RPBE run on CaFeO2 (P4/mmm) finished: total magnetic moment per atom = 0.80 μ_B/atom
DFT-PBE run on Sc2CS (P3m1), -2.25% biaxial strain parallel to (0001) finished: strain-induced change in total energy = 7.238 meV atom⁻¹, mean in-plane stress (negative in compression) = -2.562 GPa
DFT-PBEsol run on Ba2ZrPbO6 (P4/mmm), +2.4% biaxial strain in the (001) plane finished: mean atomic volume = 15.6 A^3/atom
DFT-r2SCAN run on TaPbSe2 (P-6m2) finished: DOS within ~0.2 eV of EF = 0.406 states/eV per atom, mean Fermi velocity ⟨vF⟩ = 5.362 10⁵ m/s
DFT-PBE run on TeMoO6, freestanding sheet (remark: doubtful) finished: electron work function = 9.34 eV
rev-vdW-DF2 run on ordered W0.5Mo0.5S2, freestanding sheet, under an in-plane biaxial strain of +1.5% finished: electron affinity (EA) = 4.47 eV
DFT-PBEsol run on NiAl (R-3m), on the lattice of PtAl finished: DOS within ~0.2 eV of EF = 0.472 states/eV per atom, mean Fermi velocity ⟨vF⟩ = 5.725 10⁵ m/s, maximum local spin moment = 0.000 μB
DFT-r2SCAN run on La2TaNbO8 (C2), -2.25% biaxial strain parallel to (100) finished: longest Ta bond length in the first coordination shell = 1.945 Å, perpendicular strain ε⊥ along the (100) normal = 1.910 %
DFT-PBEsol run on SnGe4SiN8 (Pm) finished: effective mass of electrons = 0.26 m0
MACE-MPA-0 (machine-learned potential) run on Mg10GeBi (C2), P = 4.5 GPa finished: mean atomic volume = 21.0 A^3/atom
MS2 run on pyrite titanium dioxide finished: calculated minimum vertical band gap = 2.102 eV [measured: TiO2 (anatase, I41/amd): smallest direct gap = 3.5 eV]
DFT (LDA) run on Ti2CoSi (F-43m) finished: total magnetic moment per atom = 0.73 μ_B/atom
PBE+D3(BJ) run on WReS3Te (P3m1) finished: DOS within ~0.2 eV of EF = 0.426 states/eV per atom, spin polarization ratio near the Fermi energy = 9.32 %, maximum local spin moment = 0.346 μB
DFT-PBE run on delta3-molybdenum mononitride, -1.5% uniaxial deformation along [0001] finished: DOS within ~0.4 eV of EF = 0.389 states/eV per atom
PET-OMat-S (machine-learned potential) run on ZrTi3Si3Ge (Pm), -1.6% biaxial strain parallel to (001) finished: mean atomic volume = 15.7 A^3/atom
DFT-PBE run on sodium iodide (Fm-3m), +0.5% biaxial strain parallel to (111) finished: effective mass of electrons = 0.28 m0
DFT-PBE run on Zr5Al2C3 (R-3m) (remark: doubtful: it includes the strain energy of another functional's geometry) finished: ΔHf = -0.77 eV per atom
DFT-PBEsol run on NiFe (R-3m) finished: total magnetic moment per atom = 1.57 μ_B/atom [measured: Fe0.5Ni0.5 (alloy, Fm-3m): saturation moment per atom = 1.69 μB (experimental value quoted from Swartzendruber et al.)]
GLLB-SC run on Al8AsP3Sb4 (R3m) finished: calculated energy band gap = 1.11 eV
PBE+D3(BJ) run on NbWS2Se2 (P-6m2), +3% uniaxial strain along [0001] finished: DOS within ~0.2 eV of EF = 0.486 states/eV per atom, strain-induced change in total energy = 2.670 meV atom⁻¹, uniaxial tensile stress (negative in compression) = 1.562 GPa
DFT-PBEsol run on Co3Al2GeO8 (Imm2), -1.5% uniaxial deformation along [100] finished: longest Ge bond length in the first coordination shell = 1.845 Å, mean strain normal to the load axis = 0.405 %
DFT-HSE06 run on magnesioferrite (magnesium ferrite) (remark: not the ground state) finished: total magnetic moment per atom = 1.43 μ_B/atom [measured: saturation moment per atom = 0.157 μB (spinel)]
DFT-PBEsol run on CdSnSi2O6 (C2/c) finished: calculated minimum vertical band gap = 3.150 eV
DFT-PBE run on HfZrTi2N2 (P2_1) finished: mean atomic volume = 14.2 A^3/atom